Computed values

## Ni (Fm-3m)
LDA results
DOS within ~0.2 eV of EF: 1.733 states/eV per atom
average electron speed at the Fermi level: 2.755 10⁵ m/s
spin polarization near the Fermi level: -78.61 %
largest atomic spin magnetic moment: 0.593 Bohr magnetons
G_Hill: 118.8 GPa
VRH-averaged elastic modulus E: 310.1 GPa
observed: ordered moment = 0.6 μB (for Ni, reduced to saturation at 0 K), shear modulus = 76 GPa (electroformed), Young's modulus = 215 GPa (99% Ni)

## ordered Ga0.5Al0.5P (P-4m2, no. 115)
WC results
volume per atom: 20.3 Å³/atom

## Sr2HfZrO6 (Amm2, no. 38)
MACE-MPA-0+D3(BJ) (machine-learned potential) results
lowest optical phonon frequency at Γ (imaginary shown as negative): 18.51 1/cm

## BiPF10 (P-1, no. 2), +3% biaxial strain in the (010) plane
PBE+D3(BJ) results
maximum distance from Bi to its first-shell neighbors: 2.229 Å
out-of-plane strain ε⊥ for the (010) orientation: -1.807 %

## marcasite-type ruthenium diarsenide (Pnnm, no. 58), +1.6% biaxial strain in the (001) plane
MACE-MPA-0 (machine-learned potential) results
lowest optical phonon frequency at Γ (imaginary shown as negative): 112.2 1/cm

## GeSc2S4 (I-4m2, no. 119)
PBE results
orientationally averaged effective hole mass (harmonic average): 0.225 m_0

## WMoP2I2 (P-6m2, no. 187), at 8 GPa
LDA results
DOS within ~0.2 eV of EF: 0.467 states/eV per atom

## WSe2, sheet, +2% biaxial strain in its plane
PBE results
average nearest-neighbor distance: 2.563 Å
thickness between the outermost atoms: 3.313 Å
shortest Se–neighbor distance in the first coordination shell: 2.563 Å
maximum distance from Se to its first-shell neighbors: 2.563 Å

## Ta2Hf2CN3 (P-6m2, no. 187), on the lattice of Ta2Nb2CN3
PW91 results
remark: doubtful
DOS within ~0.2 eV of EF: 0.328 states/eV per atom

## InTaAs2Cl2 (Pm, no. 6), -0.8% biaxial strain in the (001) plane
PBE+D3(BJ) results
ΔE vs. the undeformed cell: 0.699 meV per atom
average in-plane stress (tensile positive): -0.471 GPa

## Zn4PtSeTe4 (P4mm, no. 99)
MS2 results
remark: doubtful: it includes the strain energy of another functional's geometry
ΔHf: 0.00 eV atom⁻¹

## Ba2SI2 (Ibam, no. 72), -3% uniaxial strain along [010]
PET-MAD-S 1.6 (machine-learned potential) results
ΔE vs. the undeformed cell: 3.942 meV per atom
stress along the uniaxial loading direction (positive for tension): -0.956 GPa

## Hg2MgSTe2 (Imm2, no. 44), +2% uniaxial strain along [100]
LDA results
ΔE vs. the undeformed cell: 1.560 meV per atom
stress along the uniaxial loading direction (positive for tension): 0.893 GPa

## Hf3SnO8 (Pmm2)
PBE results
crystallographic density Dx: 9.455 g cm⁻³
average nearest-neighbor distance: 2.048 Å
a: 3.572 Å
b: 7.239 Å
lattice parameter c: 5.313 Å
average nearest-neighbor distance at the 4-coordinate Sn site: 2.056 Å

## ZrBeSi (P63/mmc)
HSEsol results
calculated electronic band gap: 0.00 eV

## LiTl (Fd-3m), on the lattice of LiCd
AM05 results
DOS within ~0.2 eV of EF: 0.208 states/eV per atom
C11: 66.10 GPa
C12: 74.30 GPa
C44: 27.00 GPa